First-principles data

crystal & space group & system & theory & result & experiment \\
\hline
Hf2N2Se & P6_3/mmc & (0001) plane strained biaxially by -1.6% & MS0 & computed band gap 0.9 eV & - \\
ZnSb2O6 & C2/m & at 15 GPa & DFT (PBEsol) & volume 11 Å³/atom & ZnSb2O6 (P42/mnm) at ambient pressure: volume = 11.19 Å³/atom (diffraction) \\
AuCu2In2NiTa2 & P-4m2 & - & HSE06 hybrid DFT & volume 16 Å³/atom & - \\
Au6InPd & I4/mmm & - & DFT (PBEsol) & energy of formation -0.2 eV/atom & - \\
SbTlF6 & R-3 & - & HSEsol & computed smallest direct gap 5.719 eV & - \\
CSe2 & P42/mnm & at 1.5 GPa & rVV10 & volume 26 Å³/atom & - \\
C4Cl4S3 & P-1 & at 2 gigapascals & r²SCAN+D3(BJ) & computed band gap 1.8 eV & - \\
InMnPd6 & Cmmm & - & DFT (PBEsol) & density of states within about 0.4 eV of the Fermi level 0.788 states/eV per atom; spin polarisation near the Fermi level 6.82 %; largest spin moment on one atom 3.906 μB; energy relative to the I4mm order 3.095 meV/atom & - \\